Calculated properties

* SnCoFeTi (R-3m): r²SCAN ΔH_f -0.24 eV/atom
* Bi2Sn2Ge5Te10 (R3m): r2SCAN+rVV10 ΔH_f -0.14 eV/atom
* Fe8O9 (R-3): r2SCAN+U mass density 5.42 g/cm3, energy relative to competing phases 43 meV/atom
* CoMgGe (P4/nmm): r²SCAN shear modulus 57.1 GPa, elastic modulus 145 GPa
* cubic perovskite SrLiF3: r2SCAN0 cell volume per atom 10.9 Å³/atom
* Be2BaSbAs (P4/mmm): GGA-PBE ΔH_f -0.45 eV/atom
* LaSiPS2 (Cc): r²SCAN mass density 3.59 g/cm3, energy relative to competing phases 88 meV/atom, cohesive energy E_c 4.95 eV/atom
* RuKO2F (I41/a): r2SCANh calculated E_gap 1.21 eV
* NiScAs (F-43m): GGA-PBE net magnetization 0.00 μB per atom
* BeSrP4O12 (C2): HSE cell volume per atom 15.6 Å³/atom
* VKO2 (Pna21): r²SCAN largest atomic magnetic moment 1.46 μ_B, saturation magnetic polarisation J_s 0.36 T, energy of the lowest non-ferromagnetic order relative to the ferromagnetic state 15 meV per magnetic atom
* CaSO4 (R3m): r²SCAN ΔH_f -2.27 eV/atom; vs observed: CaSO4 (Cmcm): formation enthalpy -1434 kJ/mol (high-temperature oxide melt solution calorimetry)
* Be2MgSe3 (Cmc21): DD-r2SCANH with spin-orbit coupling calculated E_gap 4.60 eV
* C3H3N3I (P-1): a learned potential, which relaxed it where DFT didn't MLIP equilibrium volume V_0 14.67 Å³/atom, ML-potential formation energy at its own relaxed geometry 0.132 eV/atom, energy above the convex hull after relaxation with a machine-learned potential alone 351 meV/atom
* FeTiSb (P4/nmm): r2SCAN+rVV10 ΔH_f -0.34 eV/atom
* LiTaWO6 (R3): DD-r2SCANH with spin-orbit coupling calculated E_gap 6.33 eV
* (NH4)2B4O7·H2O (C2), window: 50 400: r2SCAN+rVV10 (remark: with a line 90% as strong at 216 cm⁻¹) ν of the strongest IR band within 50–400 cm⁻¹ 209 cm⁻¹
* Au2ZrAl (Fm-3m): r²SCAN mass density 11.77 g/cm3, energy relative to competing phases 27 meV/atom, total DOS at the Fermi energy 0.32 per eV per atom
* BC8N (R3m): r2SCANh net magnetization 0.00 μB per atom
* S2O3Cl4 (P-1): r2SCAN+D4 ΔH_f -0.70 eV/atom
* Lu2S3O12 (C2): r2SCAN+rVV10 net magnetization 0.00 μB per atom
* tetragonal scheelite VBiO4: r2SCAN+rVV10 cell volume per atom 12.6 Å³/atom; vs observed: VBiO4 (Pbcn): volume 13.44 Å³/atom (diffraction)
* AgTlCs2F6 (Fm-3m): r²SCAN net magnetization 0.00 μB per atom
* EuCsCl3 (Pnma): r2SCAN+rVV10 ΔH_f -2.63 eV/atom